Simulation summary

Crystal; Space group; System; observed; Theory; Remark; Result
K₂CoTe₂; Ibam; non-spin-polarized; -; GGA-PBEsol; doubtful: the average over energy may be far from the value at the Fermi level itself, and can even change the other way; average DOS within approximately ±0.4 eV of the Fermi level 1.046 states/eV per atom
Ag₂InGaS₄; P3̄m1; -; -; SevenNet-0 (machine-learned potential); -; average volume per atom 23 Å^3/atom
Zr₂Pd₂InAs; I4̄2d; -; -; GGA-PBEsol; doubtful; hole effective mass (harmonic mean over directions) 0.481 m₀
ZrSe₃; P2₁/m; ε_biax = +3% in the (001) plane, all other strains zero; -; r2SCAN+D3(BJ); -; "nearest-neighbor distance averaged over all atoms 2.546 angstrom; shortest center-to-vertex distance in the Zr coordination polyhedron 2.749 angstrom; distance from Zr to its farthest first-shell neighbor 2.953 angstrom"
Mo2WSe6; C2/m; -; -; r2SCAN+rVV10; -; "crystal density 7.213 g/cm^3; nearest-neighbor distance averaged over all atoms 2.504 angstrom; lattice constant a 14.35 angstrom; unit cell dimension b 3.352 angstrom; unit-cell edge length c 8.753 angstrom; lattice angle β of the conventional cell 111.7 °"
MnAgIn₂Te₄; I4̄2m; (001) in-plane biaxial strain of -3%; -; r²SCAN; -; total magnetic moment per atom 0.5 Bohr magnetons per atom
MoO3; Cmcm; +1.6% biaxial strain in the (100) plane, other dimensions held; unstrained MoO3 (Pnma): band gap = 2.9 eV; HSE; -; calculated energy gap 1.1 eV
CuRuI6; C2/m; -; -; r2SCAN+D3(BJ); -; "crystal density 6.000 g/cm^3; nearest-neighbor distance averaged over all atoms 2.614 angstrom; lattice constant a 7.077 angstrom; unit cell dimension b 11.28 angstrom; unit-cell edge length c 7.049 angstrom; lattice angle β of the conventional cell 114.3 °"
Mg₆GeO₈; Fm3̄m; -; -; mTASK; doubtful; hole effective mass (harmonic mean over directions) 1.378 m₀
Au4BSi; C2/m; -; -; HSE; -; average volume per atom 17 Å^3/atom
PbSnO3; R-3; -; -; r2SCAN+rVV10; -; "median optical transition energy 6.644 eV; structural energy difference relative to the Fd3̄m form -134.0 meV per atom"
Cr₄Zn₂CN; P3̄m1; -; -; r²SCAN; without LO-TO splitting; highest phonon wavenumber at q = 0 (without LO–TO splitting) 706 cm-1
Ba3As2Sb; P-62m; -; -; r²SCAN; -; bulk modulus B 34 GPa
B11 TiAg; -; +1.6% [110] uniaxial strain; unstrained TiAg (P4/mmm): volume = 17.17 Å³/atom (diffraction); EAM (force field); -; average volume per atom 18 Å^3/atom
InGa5Te3Se3; Cm; at 0.5 GPa; -; rev-vdW-DF2; -; average volume per atom 28 Å^3/atom
Cd₄Hg₃S₆Se; R3m; -; -; Stillinger-Weber (force field); -; average volume per atom 25 Å^3/atom
NaAgI6; P-1; +1.5% biaxial strain in the (001) plane, other dimensions held; -; GLLB-SC; -; CBM effective mass 1.10 m₀
KZnN3O6; R3; -; -; HSE; -; calculated smallest direct gap 4.005 eV
Sr₂SiS₄; P2₁/m; -; -; GGA-PBEsol; -; formation energy per atom -1.6 eV/atom
Ti₅TaCo₆; Cmmm; -; -; r²SCAN; doubtful: two programs disagree under PBEsol; total magnetic moment per atom 0.5 Bohr magnetons per atom
Sn3CdS4; P-43m; -; -; r2SCAN+rVV10; -; median optical transition energy 4.042 eV
Kr; P6₃/mmc; under 1.5 GPa; Kr (solid, Fm-3m) at ambient pressure: exciton binding energy = 1.5 eV (single crystal, n=1 Frenkel exciton), refractive index = 1.346 (at 546.1 nm, solid at the triple point); HSE06+BSE; -; "binding energy Eb of the lowest-energy direct exciton 1.333 eV; lowest bright exciton energy 7.468 eV; n(589 nm) with excitonic effects 1.604"
Hf₃Fe₄Ga; R3̄m; -; -; r2SCAN+rVV10; -; average volume per atom 14 Å^3/atom
kesterite CdCu2GeSe4; I-4; -; -; N12-SX; -; "strong-absorption edge at α = 10 × 10⁴ cm⁻¹ 1.792 eV; reflectance R at λ = 589 nm 37.11 %; RI at 589 nm 3.677; k (589 nm) 1.229; RI at 193 nm 2.632; k (193 nm) 1.782"
Cd₂Pd₆B; Fm3̄m; -; -; WC; -; average DOS within approximately ±0.2 eV of the Fermi level 0.331 states/eV per atom
Zr₄Co₄AlIn; C2/m; -; -; MACE-MPA-0 (machine-learned potential); -; bulk modulus B 132 GPa
GeH3Cl; Cmc21; -; -; HSE06+BSE; -; "binding energy Eb of the lowest-energy direct exciton 1.549 eV; lowest bright exciton energy 4.730 eV; n(589 nm) with excitonic effects 1.802"
Mo₂WRu₄Co; C2/m; -; -; rSCAN; -; average DOS within approximately ±0.2 eV of the Fermi level 0.829 states/eV per atom
TiSi₃O₈; Cmmm; -; -; rigid-ion Morse (force field); -; average volume per atom 9 Å^3/atom
Sc₂Co₃Ir₃B₄; P6/mmm; shear strain of +2.25% between the [11̄00] and [0001] directions; -; PBEsol+DMFT; -; "largest persistent d-electron local moment in the paramagnet 0.265 μ_B; maximum instantaneous local moment of a d shell 1.426 μ_B; m*/m_band 1.314"
C₇H₃ClN₂O₂; P1̄; -; a = 7.226, b = 7.761, c = 7.797 Å (single crystal, 294 K, single-crystal X-ray diffraction, on the paper's own axes); HSE06+D3; -; "lattice constant a 7.204 angstrom; unit cell dimension b 7.705 angstrom; unit-cell edge length c 7.721 angstrom; crystal density 1.595 g/cm^3; nearest-neighbor distance averaged over all atoms 1.222 angstrom; shortest center-to-vertex distance in the O coordination polyhedron 1.221 angstrom"
HfTi₂Si₃; C2/c; -; -; r²SCAN; -; "crystal density 6.387 g/cm^3; nearest-neighbor distance averaged over all atoms 2.485 angstrom; lattice constant a 8.113 angstrom; unit cell dimension b 9.516 angstrom; unit-cell edge length c 5.115 angstrom; lattice angle β of the conventional cell 109.2 °"